DFT results

Ga2S5Sn2 (No. 33); LDA; ΔH_f: -0.62 eV/atom
alpha-cadmium arsenide (No. 142); BEEF-vdW; average volume per atom: 27.6 Å^3/atom; vs experimental value: volume 25.36 Å³/atom (100 K, diffraction)
spinel CdCr2Se4 (Fd-3m); B3LYP; ΔH_f: -0.86 eV/atom
rock salt lithium fluoride; BLYP; unit-cell edge length a: 4.083 angstrom; vs experimental value: a = 4.028 Å
cubic rubidium tetrahydroborate (No. 216); HSEsol; K_0: 14 GPa; vs experimental value: RbBH4 (Fm-3m): bulk modulus 14.5 GPa
LaNi (No. 63); revTPSS; ΔH_f: -0.21 eV/atom; vs experimental value: formation enthalpy -49.6 kJ/mol (298 K, high temperature calorimetry)
YSAG (yttrium scandium aluminum garnet); MS2; unit-cell edge length a: 12.323 angstrom; vs experimental value: a = 12.324 Å
Li2O6TeW (No. 14); r²SCAN; computed band gap: 4.02 eV
chalcopyrite CdGeAs2 (I-42d); MS2; K_0: 62 GPa; vs experimental value: bulk modulus 70 GPa
AlCa2O6Ta (No. 14); r²SCAN+rVV10; unit-cell edge length a: 5.349 angstrom; b-axis lattice constant: 5.409 angstrom; lattice parameter c: 9.276 angstrom; angle between the a and c axes: 125.07 deg
pyrite-type NiSe2 (Pa-3); B3LYP; computed minimum direct band gap: 2.09 eV
paramelaconite (Cu4O3); BEEF-vdW; local spin moment on Cu: 0.44 μ_B; vs experimental value: ordered moment 0.46 μB (for Cu, on Cu²⁺, the only magnetic site, by neutron diffraction, on a natural single crystal)
B2BaCuO5 (No. 5); PBE+D3; local spin moment on Cu: 0.60 μ_B
LaVI5O16 (P21/c); r²SCAN+D3; unit-cell edge length a: 7.453 angstrom; b-axis lattice constant: 18.014 angstrom; lattice parameter c: 12.589 angstrom; angle between the a and c axes: 124.24 deg
AsKSe2 (No. 9); GGA-PBEsol; average volume per atom: 30.7 Å^3/atom; vs experimental value: AsKSe2 (P1): volume 30.79 Å³/atom (diffraction)
LuNi2B2C (I4/mmm); rVV10; K_0: 186 GPa